DFT results

Q: What does PBEsol give for BiSbTe (space group No. 156)?
A: The cell volume per atom is 32.4 A^3/atom.

Q: What does PBE give for Sn substituting for Al (site 3 of 3) in ZrAl3 (space group C2/m) (1 in 24)?
A: The lattice parameter along the a axis is 5.703 Å, the lattice parameter b is 5.703 Å, the length of lattice vector c is 9.167 Å, the average distance from the impurity site to the 12 nearest atoms is 2.981 Å and the lattice volume change on a per-atom basis is 1.364 %.

Q: What does PBEsol give for NbAs$_2$(100) (space group No. 12) (16.3 Å film)?
A: The work function φ is 4.71 eV.

Q: What does PBE+D3 give for a neutral Se monovacancy in Ga$_2$TeSe (space group No. 186) (32-atom cell)?
A: The calculated gap between the highest occupied and lowest unoccupied levels is 0.127 eV.

Task: estimate the LDA result for the (110) surface of HfW (space group Pm-3m) (9.3 Å film) (remark: doubtful: it includes the strain energy of another functional's geometry).
Answer: γ$_{surf}$ 2.36 J m⁻²

Task: estimate the SevenNet-l3i5 (machine-learned potential) result for a neutral Ga antisite on the Se site in Ga$_2$SeS (space group No. 164) (32-atom cell, from the pure elements) (remark: doubtful: it includes the strain energy of another functional's geometry).
Answer: E$_f$ 2.20 eV

Task: estimate the HSE06@PBE result for Pb$_2$CdCl$_6$ (space group No. 162).
Answer: calculated band-gap energy 3.23 eV

Task: estimate the r²SCAN+D4 result for wurtzite MgTe(11$\bar{2}$0) (9.2 Å film) (remark: doubtful: it includes the strain energy of another functional's geometry).
Answer: γ$_{surf}$ 0.41 J m⁻²

Task: estimate the PBEsol result for thortveitite (Sc2Si2O7) (space group C2/m).
Answer: average nearest-neighbor distance around Si (CN = 4) 1.636 Å

Q: What does PET-OMAD-S (machine-learned potential) give for Ga$_2$Sc$_4$InYN$_8$ (space group No. 21)?
A: The highest phonon frequency at q = 0 for the cell used in the calculation is 667.1 cm-1 and the mixing enthalpy with respect to I$\bar{4}$m2 YSc$_2$GaN$_4$ and I$\bar{4}$m2 InSc$_2$GaN$_4$ is -6.396 meV per atom.

Q: What does PBE give for a (100) film of ZrO2 (about 7 Å thick, with S for the outermost O)?
A: The mean NN distance is 2.144 Å, the vertical distance between the top and bottom atoms is 7.914 Å and the nearest-neighbor distance between a substituted site and the rest of the film is 2.439 Å.

Q: What does HSE06@PBE give for a neutral Al monovacancy (site 2 of 2) in Al$_2$Se$_3$ (space group No. 9) (30-atom cell)?
A: The calculated gap between the highest occupied and lowest unoccupied levels is 0.470 eV, the total magnetic moment per cell is 1 Bohr magnetons and the highest spin moment of any atom is 0.143 Bohr magnetons.

Q: What does optB88-vdW give for a 2D sheet of Pt$_2$SSe$_3$ (space group No. 6) (2 layers) (remark: doubtful)?
A: The E$_{vac}$ − E$_{CBM}$ is 4.53 eV.

Q: What does PBE give for a neutral Zr monovacancy in ZrN (space group No. 139) (under -3% of biaxial strain in the (001) plane, 32-atom cell, Zr-rich)?
A: The E$_f$ is 2.67 eV.

Task: estimate the PBEsol result for CuAl(10$\bar{1}$0) (space group No. 166) (4.0 Å film) (remark: doubtful: it includes the strain energy of another functional's geometry).
Answer: γ$_{surf}$ 1.52 J m⁻²

Task: estimate the MACE-MPA-0+D3(BJ) (machine-learned potential) result for a neutral In monovacancy in AlGaInN$_3$ (space group No. 44) (30-atom cell, from the pure elements).
Answer: E$_f$ 5.56 eV

Q: What does SCAN give for a neutral Ru antisite on the Si site in inverse Heusler RuMn$_2$Si (32-atom cell) (remark: doubtful)?
A: The electronic density of states near the Fermi level (within about 0.4 eV) is 0.535 states/eV per atom, the spin polarisation in the vicinity of the Fermi level is 42.89 %, the total magnetic moment per cell is 11.96 Bohr magnetons and the highest spin moment of any atom is 3.230 Bohr magnetons.

Task: estimate the PBE+U result for substitutional Cr on the Ni site in NiO (space group No. 166) (1 in 14).
Answer: highest spin moment of any atom 3.252 Bohr magnetons

Task: estimate the PET-OMat-S (machine-learned potential) result for Co$_4$Ti$_3$ZrSb$_4$ (space group No. 215).
Answer: G$_{Hill}$ 74.46 GPa, Hill Young's modulus E$_H$ 188.2 GPa, highest phonon frequency at q = 0 for the cell used in the calculation 277.9 cm-1, mixing enthalpy with respect to F$\bar{4}$3m TiCoSb and F$\bar{4}$3m ZrCoSb 12.57 meV per atom, ν$_H$ 0.264 and polycrystalline longitudinal sound velocity 5.542 km/s

Task: estimate the PBE result for B2 RuSi(110) (6.2 Å film).
Answer: electronic density of states near the Fermi level (within about 0.2 eV) 0.545 states/eV per atom

Task: estimate the r2SCAN result for TlAgTiMg(110) (space group No. 216) (7.2 Å film) (remark: doubtful).
Answer: electronic density of states at the Fermi level N(E$_F$) 0.691 states/eV per atom

Q: What does LDA give for the (001) surface of PtSn4 (space group Ccce) (12.7 Å film)?
A: The work function φ is 4.50 eV.
Experiment gives PtSn4 (orthorhombic PtSn4, Ccce) a work function of 4.7 eV (film, (010) face, photoemission secondary electron cut-off).

Task: estimate the PET-OMat-S (machine-learned potential) result for Ti$_3$CN$_2$ (space group No. 12).
Answer: cell volume per atom 9.8 A^3/atom

Task: estimate the r2SCAN result for fluorite-type In$_2$Au(110) (6.9 Å film).
Answer: γ$_{surf}$ 0.65 J m⁻²

Task: estimate the PBE result for the (11-20) surface of ZnSiN2 (space group P3m1) (9.1 Å film).
Answer: VBM depth below vacuum 5.10 eV

Task: estimate the PET-MAD-S 1.6 (machine-learned potential) result for Mg3CdSeTeS2 (space group No. 25).
Answer: heat of formation -1.26 eV per atom

Task: estimate the PBE result for orthorhombic Cu$_2$GeSe$_3$(010) (space group No. 44) (11.9 Å film).
Answer: mean NN distance 2.380 Å, separation of the film's two opposite outermost atomic planes 10.08 Å and shortest interatomic distance d$_{min}$ 2.359 Å

Task: estimate the PBEsol result for substitutional Se on the N site in ferroelectric NaNO$_2$ (1 in 8).
Answer: calculated largest eigenvalue gap in the neighborhood of the Fermi level 0.995 eV and calculated gap between the highest occupied and lowest unoccupied levels 0.565 eV
Experimentally, undoped NaNO2 (Imm2) has an optical gap of 3.14 eV (293.15 K, optical absorption edge).

Task: estimate the PBEsol result for substitutional P on the Si site (site 3 of 7) in GeSi$_7$ (space group No. 1) (1 in 28).
Answer: energy of substitution 0.13 eV

Task: estimate the PBE result for Al$_4$Cu (space group No. 71).
Answer: electronic density of states near the Fermi level (within about 0.2 eV) 0.402 states/eV per atom

Task: estimate the RPBE+D3 result for substitutional Ge on the P site (next to 3 Al and 1 In) in AlIn$_2$P$_2$As (space group No. 156) (1 in 8).
Answer: calculated largest eigenvalue gap in the neighborhood of the Fermi level 0.562 eV and calculated gap between the highest occupied and lowest unoccupied levels 0.000 eV

Task: estimate the SCAN result for the (010) surface of sinoite (Si$_2$N$_2$O) (11.1 Å film).
Answer: VBM depth below vacuum 6.88 eV